Q: What does DFT-PBEsol give for dhcp Al (P63/mmc)?
A: The lowest optical phonon at the zone centre (negative if imaginary) is 82.38 cm⁻¹.

Q: What does PBEsol0 give for Ba2 O6 Ti1 Zr1 (P4/mmm) (+1% axial strain in the [001] direction)?
A: The calculated band gap is 3.98 eV.
In experiments on unstrained Ba2 O6 Ti1 Zr1 (alloy, Pm-3m), the band gap is 3.3 eV (diffuse reflectance).

Task: estimate the HSEsol result for Cr2 O6 Rb1 Y1 (P4/mmm) (-1.2% axial strain in the [100] direction).
Answer: net magnetic moment 0.40 μB per atom

Task: estimate the DFT-r2SCAN result for Pb4SeSTe2 (P4/mmm) (+4.5% shear strain between [001] and [110]).
Answer: mean distance to the nearest neighbour 3.165 Å, shortest distance from S to its first shell of neighbours 3.165 Å and longest distance from S to its first shell of neighbours 3.168 Å

Q: What does PET-OMAD-S (machine-learned potential) give for Mo1 N2 Si1 (R-3m)?
A: The bulk modulus is 313 GPa.

Q: What does DFT-PBEsol give for Co3 Ni3 Pt2 (P-4m2) (-2% equibiaxial strain in (001))?
A: The lattice constant a is 3.539 Å, the lattice constant c is 7.335 Å, the density is 13.43 g/cm³, the mean distance to the nearest neighbour is 2.503 Å, the shortest distance from Co to its first shell of neighbours is 2.503 Å and the longest distance from Co to its first shell of neighbours is 2.554 Å.

Task: estimate the MEAM (force field) result for Co1 Fe1 (Pmm2) (biaxially strained by -3% in the (001) plane, cell otherwise fixed).
Answer: energy relative to the unstrained cell 34.86 meV/atom and mean in-plane stress, positive in tension -17.64 GPa

Q: What does RPBE give for a 2D sheet of Sb1 Sc1 Se2 Te1 (isotropic in-plane strain of +0.5%)?
A: The energy relative to the unstrained cell is 0.313 meV/atom and the mean in-plane stress, positive in tension is 0.426 N/m.

Q: What does DFT-PBEsol give for Ti3V2Si3 (P63/mcm) (-1% biaxial strain in the (10-10) plane)?
A: The volume is 13.8 Å³ per atom.

Q: What does DFT-r2SCAN give for Y3GaP4 (Pm-3m) (on the lattice of Y3InP4) (remark: doubtful)?
A: The density of states within about 0.2 eV of the Fermi level is 0.235 states/eV per atom.

Task: estimate the GW (G0W0 from PBE) result for SrCd2As2 (P-3m1).
Answer: calculated smallest direct gap 0.727 eV

Q: What does DFT-PBE give for Ge4 Ni1 Pd1 Pt2 (Pm) (external pressure of 4.5 GPa)?
A: The density of states within about 0.2 eV of the Fermi level is 0.296 states/eV per atom.

Q: What does DFT-PBEsol give for MgZn2S3 (P3m1)?
A: The mean electron effective mass is 0.19 electron masses.

Task: estimate the DFT-PBEsol result for Ca1 N1 P1 Ti1 (R3m) (cell parameters taken from CaHfNP).
Answer: density of states within about 0.2 eV of the Fermi level 0.220 states/eV per atom and mean Fermi velocity 4.469 10⁵ m/s

Task: estimate the GFN1-xTB (tight binding) result for Al1 B4 N5 (R3m) (remark: without LO-TO splitting).
Answer: highest zone-center phonon frequency 1129 cm⁻¹

Q: What does MACE-MPA-0 (machine-learned potential) give for C7 Ge1 Si7 Sn1 (P3m1) (-0.5% axial strain in the [0001] direction)?
A: The volume is 12.2 Å³ per atom.

Q: What does MACE-MPA-0 (machine-learned potential) give for Ga1 In1 O6 Sc2 (R3) (-1.5% equibiaxial strain in (10-10))?
A: The volume is 11.6 Å³ per atom.

Q: What does SevenNet-0 (machine-learned potential) give for Li1 Pb1 Sc4 (P-6m2)?
A: The bulk modulus is 55 GPa.

Q: What does PET-OMat-S+D3(BJ) (machine-learned potential) give for Sc4InGaN6 (C2/m) (-1.5% biaxial strain in the (001) plane)?
A: The energy relative to the unstrained cell is 5.908 meV/atom and the mean in-plane stress, positive in tension is -5.892 GPa.

Q: What does SevenNet-0 (machine-learned potential) give for Ge1 Si3 Sn2 (Imm2) (remark: doubtful: it relaxed to a cell whose proportions differ from the given one's by over 8%)?
A: The volume is 25.2 Å³ per atom.

Task: estimate the PBE+D3(BJ) result for Nb1 S3 Te1 W1 (P3m1).
Answer: formation energy -0.82 eV per atom

Task: estimate the DFT-PBE result for C3 Nb1 Ta2 (C2/m).
Answer: lattice constant a 16.46 Å, lattice constant b 3.164 Å, lattice constant c 5.484 Å, density 12.11 g/cm³, mean distance to the nearest neighbour 2.232 Å and β of the conventional cell 109.5 °

Q: What does PET-OMat-S (machine-learned potential) give for Hf3 Nb4 (Fmm2) (-1% axial strain in the [010] direction)?
A: The energy relative to the unstrained cell is 0.529 meV/atom and the uniaxial stress, positive in tension is -0.833 GPa.

Q: What does DFT-PBEsol give for Br5 Ge1 I1 Rb2 Sn1 (Pmmm)?
A: The density is 4.067 g/cm³, the mean distance to the nearest neighbour is 3.023 Å, the lattice constant a is 5.610 Å, the lattice constant b is 5.789 Å, the lattice constant c is 11.17 Å and the mean distance from the Ge site to its 6 nearest neighbours is 2.806 Å.